Within HSE06+D3, silicon disulfide (SiS2) (space group P4_2/nmc) is found to have a calculated bandgap energy of 2.51 eV.

Within r2SCAN+rVV10, FeSb3C8N8H20F24 (space group P1) is found to have a calculated bandgap energy of 2.46 eV.

HgGa4P4Se (space group R3m) was studied in HSE06+D3, where its calculated bandgap energy equals 1.85 eV.

Within HSE06, strontium metasilicate (SrSiO3) (space group P2_12_12_1) is found to have a calculated bandgap energy of 6.48 eV.

Within GW (G0W0 from r2SCAN), fluoranil (C6O2F4) (space group P2_1/c) is found to have a calculated bandgap energy of 4.37 eV.

Within HSE06, Li2Fe2W3O12 (space group Pbcn) is found to have a calculated bandgap energy of 3.16 eV.

ZnSc2S4 (space group Fd-3m) was studied in an optimally tuned hybrid with spin-orbit coupling, where its calculated bandgap energy equals 1.97 eV. When ZnSc2S4 (Fd-3m) is measured, the band gap is 2.07 eV (powder, diffuse reflectance).

Within HSE06, brownmillerite (tetracalcium aluminoferrite) is found to have a calculated bandgap energy of 3.24 eV.

Within r2SCAN, LiZn2AlSe4 (space group I-42m) is found to have a calculated bandgap energy of 2.61 eV.

Within HSE06, K2SrNb6Cl18 (space group R-3) is found to have a calculated bandgap energy of 1.64 eV.

Within HSEsol, Mg4Cd11SnTe16 (space group I-42m) is found to have a calculated bandgap energy of 1.20 eV.

Within HSE06, AgGa15Ge4Sb8Te4 (space group Cm) is found to have a calculated bandgap energy of 0.00 eV.